[DFT (r2SCAN)] Hf2N2Se (P-3m1): avg. on-site spring constant k of Hf = 296 N/m, avg. on-site spring constant k of N = 261 N/m, avg. on-site spring constant k of Se = 109 N/m
[DFT (r2SCAN)] MgZn2(AsO4)2 (P21/c): Mg rms displacement from equilibrium along a, ⟨u_a²⟩^(1/2), at 298 K = 0.083 Å, Mg rms displacement from equilibrium along b, ⟨u_b²⟩^(1/2), at 298 K = 0.083 Å, rms displacement of Mg along c at 298 K = 0.092 Å, Zn rms displacement from equilibrium along a, ⟨u_a²⟩^(1/2), at 298 K = 0.091 Å, Zn rms displacement from equilibrium along b, ⟨u_b²⟩^(1/2), at 298 K = 0.088 Å, rms displacement of Zn along c at 298 K = 0.093 Å
[DFT (r2SCAN)] lead magnesium fluoride (PbMgF6) (R-3), at 300 K: median mean free path Λ of thermal energy carriers = 22 nm, median speed of heat-carrying phonons = 2.5 km s⁻¹, thermal-conductivity-weighted median phonon lifetime = 8.6 ps
[r²SCAN+U] SrFe2(SO3)4 (P2/m): S rms displacement from equilibrium along a, ⟨u_a²⟩^(1/2), at 298 K = 0.088 Å, S rms displacement from equilibrium along b, ⟨u_b²⟩^(1/2), at 298 K = 0.083 Å, rms displacement of S along c at 298 K = 0.096 Å, O rms displacement from equilibrium along a, ⟨u_a²⟩^(1/2), at 298 K = 0.113 Å, O rms displacement from equilibrium along b, ⟨u_b²⟩^(1/2), at 298 K = 0.102 Å, rms displacement of O along c at 298 K = 0.120 Å
[r²SCAN+U] orthorhombic YFeO3 (Pnma): avg. on-site spring constant k of Y = 214 N/m, avg. on-site spring constant k of Fe = 254 N/m, avg. on-site spring constant k of O = 178 N/m
[DFT (r2SCAN)] magnesium hafnium oxide (MgHfO3) (R3c), at 600 K: phonon frequency below which 50% of the heat is carried = 68 cm^-1, phonon frequency below which 90% of the heat is carried = 131 cm^-1
[DFT (r2SCAN)] Y-Pt-Au compound YPt4Au (F-43m): λ = 0.56, percentage of the electron-phonon coupling constant λ from the three lowest branches = 52 %, superconducting transition temperature = 0.80 K, superconducting Tc from anisotropic theory = 0.84 K, McMillan superconducting critical temperature = 0.94 K, Allen–Dynes Tc = 0.96 K
[DFT (r2SCAN)] ScPdZn (Cmcm): mean atomic volume = 17.1 A^3/atom
[r²SCAN+rVV10] barium titanium sulfide (Ba3TiS5) (I4/mcm), at 300 K: lattice heat conductivity = 0.87 W/m-K, phonon thermal conductivity of the isotopically pure crystal = 0.87 W/m-K, lattice thermal conductivity at a grain size of 100 nm = 0.76 W/m-K, lattice heat diffusivity = 0.62 mm²/s, CV/V = 1.40 MJ/(m³ K), mode-heat-capacity-weighted average anharmonic linewidth as a percentage of frequency = 4.6
[r²SCAN+rVV10] Ba2MgP2 (Ibam): barium phonon band centre = 79 cm^-1, magnesium phonon band centre = 254 cm^-1, phosphorus phonon band centre = 202 cm^-1
[r²SCAN+U] Mg2Ni2Ta2O9 (P-3c1), at 600 K: median mean free path Λ of thermal energy carriers = 30 nm, median speed of heat-carrying phonons = 3.3 km s⁻¹, thermal-conductivity-weighted median phonon lifetime = 8.4 ps
[DFT (r2SCAN)] Ge3Si (P-4m2), at 600 K: median mean free path Λ of thermal energy carriers = 190 nm, median speed of heat-carrying phonons = 2.9 km s⁻¹, thermal-conductivity-weighted median phonon lifetime = 55 ps
[PBEsol on HSE06 bands+SOC] CdAs2 (I4122), holes (remark: Along at least one direction, the mobility isn't converged; The power factor isn't converged with the carriers' mesh of wavevectors): drift mobility along the a axis at 300 K = 150 cm2/V·s, drift mobility μc along c at T = 300 K = 140 cm2/V·s
[r²SCAN+U] SrMnSbO6 (P312): vibrational Helmholtz free energy at 50 K = 64 meV atom⁻¹, vibrational Helmholtz free energy at 100 K = 62 meV atom⁻¹, vibrational Helmholtz free energy at 200 K = 52 meV atom⁻¹, vibrational Helmholtz free energy at 298 K = 34 meV atom⁻¹, vibrational Helmholtz free energy at 600 K = -57 meV atom⁻¹, vibrational Helmholtz free energy at 1000 K = -234 meV atom⁻¹
[DFT (r2SCAN)] calcium bismuth oxide (Ca4Bi6O13) (Amm2): minimum bismuth–oxygen bond distance d_min = 2.05 Å, minimum calcium–oxygen bond distance d_min = 2.37 Å
[r²SCAN+rVV10] Ca3SbP (Pmmn): calcium phonon band centre = 164 cm^-1, antimony phonon band centre = 94 cm^-1, phosphorus phonon band centre = 223 cm^-1
[DFT (r2SCAN)] Cu2HgSiS4 (Pmn21): Cu RMS displacement per axis at 298 K = 0.126 Å, Hg RMS displacement per axis at 298 K = 0.140 Å, Si RMS displacement per axis at 298 K = 0.086 Å, S RMS displacement per axis at 298 K = 0.097 Å
[r²SCAN+rVV10] HgIn6Te4 (P-1): Fermi-level density of states g(EF) in the presence of SOC = 0.31 per eV per atom
[r²SCAN+rVV10] molybdenum oxide (MoO3) (Pc): upper limit of the energy barrier to polarisation reversal = 50.4 meV atom⁻¹, polar double-well depth (upper bound) = -38.3 meV atom⁻¹, upper limit of the intrinsic coercive field = 24.9 MV/cm, energy of the nonpolar reference structure relative to the polar phase = 50.4 meV atom⁻¹
[r²SCAN+U] magnesium manganese gallium oxide (MgMnGa2O6) (R3) (remark: without LO-TO splitting): highest optical phonon frequency at Γ = 684 cm^-1
[r²SCAN+U and HSE06] Ti2V2O7 (P1) (remark: signs depend on the cell's orientation): piezoelectric matrix element e11 (stress-charge form) = 0.19 C/m², piezoelectric matrix element e12 (stress-charge form) = 0.01 C/m², piezoelectric matrix element e13 (stress-charge form) = 0.07 C/m², piezoelectric matrix element e14 (stress-charge form) = 0.14 C/m², piezoelectric matrix element e15 (stress-charge form) = -0.14 C/m², piezoelectric matrix element e16 (stress-charge form) = 0.06 C/m²
[DFT (r2SCAN)] calcium hafnium tin oxide (Ca2HfSnO6) (P21/c), at 300 K: κ_lat (a axis) = 5.8 W/m-K, b-direction phonon thermal conductivity kph = 5.7 W/m-K, lattice part of the thermal conductivity along c = 5.9 W/m-K
[DFT (r2SCAN)] magnesium cadmium sulfide (Mg4CdS5) (P3m1) (remark: signs depend on the cell's orientation): linear electro-optic coefficient r33 = -0.88 pm/V, linear electro-optic coefficient r22 = 0.72 pm/V, linear electro-optic coefficient r13 = -0.22 pm/V, linear electro-optic coefficient r51 = -0.17 pm/V
[DFT (r2SCAN)] P2Te2O9 (Cc): mean atomic volume = 13.2 A^3/atom; vs measured: volume 13.21 Å³/atom (298 K, diffraction)